Computed values

Formula	Symmetry	System	Functional	Mean atomic volume [Å³/atom]	experiment
cubic NaSrTiNbO6	F-43m	-	r2SCAN	12.1	-
cubic VWFe4	F-43m	-	PET-OMat-S (machine-learned potential)	12.1	-
tetragonal Zr2WSi2	P4/mbm	under biaxial strain of +1.6% in the (001) plane	r2SCAN	17.3	-
monoclinic IrI3	C2/m	-	rVV10	33.5	-
rock-salt HgS	-	-	rev-vdW-DF2	21.2	HgS (F-43m): volume = 25.05 Å³/atom (diffraction)
ZrTiSe4	P2/m	-3% biaxial strain in the (001) plane	LDA	20.8	unstrained ZrTiSe4 (P2/m): volume = 23.13 Å³/atom (diffraction)
tetragonal Tl2SeCl4Br2	I4/mmm	under biaxial strain of +3% in the (001) plane	PET-OMat-S (machine-learned potential)	31.4	-
tetragonal Au3Mg4	I4/mmm	-	HSE06	18.7	-
cubic MgNbOsAl	F-43m	-	HSE06	15.3	-
tetragonal PbCd4S5	I4/mmm	-	PBEsol	21.0	-
hexagonal ordered GaSe0.75S0.25	P6_3mc	+2.4% axial strain in the [1-100] direction	MACE-MPA-0+D3(BJ) (machine-learned potential)	24.4	-
Mg3Y3Au2Cu	P-62m	-2.4% biaxial strain in the (11-20) plane	r2SCAN	21.7	-